DFT results

Ag-Rh compound Ag2Rh5 (I4/mmm), [001] axis strained uniaxially by +3%
functional: PET-OMat-S (machine-learned potential)
minimum optical phonon frequency ω_min at the Γ point (imaginary modes negative): 56.65 cm⁻¹

SnPb5S2Se4 (C2/m)
functional: HSE06 hybrid DFT
calculated E_gap: 0.51 eV

Zr-Ru-Cd compound Zr3RuCd2 (P4/mmm), in the Ti3RuCd2 lattice
functional: r2SCAN-L
density of states within about 0.2 eV of the Fermi energy: 0.716 states/eV per atom

sodium ruthenium fluoride NaRuF6 (R-3), (0001) biaxial strain, ε = -1%
functional: DFT (PBEsol)
remark: doubtful: it relaxed to a cell whose proportions differ from the given one's by over 8%
calculated E_gap: 1.22 eV

indium aluminum gallium selenide In2AlGaSe4 (C2)
functional: MACE-MPA-0 (machine-learned potential)
θD from elastic constants: 144.6 K

Ge3As4 (P-43m)
functional: TPSS
ΔHf: 0.00 eV atom⁻¹

ScLiSSe (R3m)
functional: PET-MAD-S 1.6 (machine-learned potential)
mean atomic volume: 21.3 Å³/atom

BaCu2In (R-3m), on the lattice of BaPt2In
functional: HSE06 hybrid DFT
calculated E_gap: 0.00 eV

VPtTe4 (P-3m1)
functional: DFT-LDA
mean atomic volume: 24.0 Å³/atom

cesium iodide CsI3 (R-3m)
functional: DFT (PBEsol)
calculated E_gap: 1.57 eV
experiment: CsI3 (Pnma): band gap 1.79 eV (single crystal)

ordered Zr0.5Ti0.5Au4 (P4/m)
functional: r2SCAN+rVV10
remark: doubtful
density of states within about 0.2 eV of the Fermi energy: 0.472 states/eV per atom

Cd2Zn2STeSe2 (Amm2)
functional: Stillinger-Weber (force field)
mean atomic volume: 25.8 Å³/atom

ScAgCd2 (Fm-3m), on the lattice of ScAgZn2
functional: DFT-LDA
calculated E_gap: 0.00 eV

CdGa4P4Se (R3m), [0001] axis strained uniaxially by -0.5%
functional: r2SCAN meta-GGA
mean atomic volume: 21.6 Å³/atom

Ta-Rh compound TaRh (P4/nmm)
functional: PET-OMat-S (machine-learned potential)
remark: without LO-TO splitting
top zone-centre optical mode: 197 cm⁻¹

wurtzite HgS
functional: DFT (PBEsol)
minimum optical phonon frequency ω_min at the Γ point (imaginary modes negative): 24.51 cm⁻¹
lattice thermal conductivity in the c direction at 300 K: 1.951 W/(m·K)

silver mercury gallium telluride AgHg2GaTe4 (I-42m), +2.4% (001) biaxial strain, out-of-plane dimension fixed
functional: r2SCAN meta-GGA
minimum optical phonon frequency ω_min at the Γ point (imaginary modes negative): 25.06 cm⁻¹

hafnium lead oxide HfPbO4 (Cmmm)
functional: r2SCAN meta-GGA
mass per unit volume: 9.396 g/cm3
mean NN distance: 2.094 Å
lattice constant a: 6.948 Å
unit-cell edge length b: 6.973 Å
c: 3.281 Å
mean distance d_avg of the 6 nearest atoms from the Pb site: 2.170 Å

Sc-Ru-Ni compound Sc2RuNi (P4/mmm), at p = 10 GPa
functional: SevenNet-0 (machine-learned potential)
remark: without LO-TO splitting
top zone-centre optical mode: 268 cm⁻¹

zirconium silicide ZrSi2 (Cmcm), [100] axis strained uniaxially by +1.5%
functional: LAK
density of states within about 0.2 eV of the Fermi energy: 0.240 states/eV per atom

Co-Ni-Cu-Al compound CoNiCuAl2 (P3m1)
functional: r2SCAN meta-GGA
lattice constant a: 3.926 Å
c: 4.852 Å
mass per unit volume: 6.028 g/cm3
mean NN distance: 2.378 Å

Al3InSi2S2 (C2)
functional: HSE06 hybrid DFT
remark: doubtful: it includes the strain energy of another functional's geometry
alloy formation enthalpy from the I-42d parent compounds Al2SiS and In2SiS: -3.119 meV per atom

W-Pt compound WPt5 (P-62m)
functional: r2SCAN+SOC
calculated E_gap: 0.00 eV

MnSiO3 (R-3)
functional: HSE06 hybrid DFT
calculated E_gap: 5.28 eV

hafnium titanium gallium nitride HfTi3Ga2N2 (P3m1)
functional: DFT (PBEsol)
remark: without LO-TO splitting
top zone-centre optical mode: 596 cm⁻¹

calcium scandium zirconium oxide CaSc2ZrO6 (R3)
functional: DFT (PBEsol)
mean atomic volume: 12.3 Å³/atom

Hg2Al3GaSe4 (Cm)
functional: DFT (PBEsol)
mass per unit volume: 5.401 g/cm3
lattice constant a: 22.33 Å
unit-cell edge length b: 3.720 Å
c: 6.453 Å
conventional-cell β: 95.53 deg
average bond length from Ga to its 4 closest atoms: 2.478 Å

Y4CNO2 (I4/mmm)
functional: HSE06 hybrid DFT
remark: doubtful: it includes the strain energy of another functional's geometry
ΔHf: -2.16 eV atom⁻¹

In2GaAl2P5 (I-4m2)
functional: r2SCAN meta-GGA
calculated E_gap: 1.84 eV

ZrNb4 (C2/m), on the lattice of TiNb4
functional: SG4
density of states within about 0.2 eV of the Fermi energy: 1.532 states/eV per atom

lithium titanium fluoride Li2TiF6 (P-31m), shear strain of +2.25% between the [0001] and [1-100] directions
functional: r2SCAN meta-GGA
remark: without LO-TO splitting
top zone-centre optical mode: 606 cm⁻¹

lanthanum silver oxide La2Ag2O5 (C2/m), -4.5% (100) biaxial strain, out-of-plane dimension fixed
functional: HSE06 hybrid DFT
density of states within about 0.2 eV of the Fermi energy: 0.181 states/eV per atom
strain energy: 70.86 meV per atom
⟨σ∥⟩ (tension positive): -18.65 GPa